Calculated properties

AlTa$_{2}$C MAX phase; HSE06+D3; G$_{iso}$: 141 GPa; Young's modulus (isotropic average): 350 GPa; polycrystalline Poisson's ratio ν: 0.241; C$_{11}$: 380 GPa; C$_{12}$: 151 GPa; C$_{13}$: 145 GPa; vs measured: shear modulus = 121 GPa (polycrystal, experiment), Young's modulus = 292 GPa (polycrystal, experiment), Poisson's ratio = 0.2 (211 MAX phase)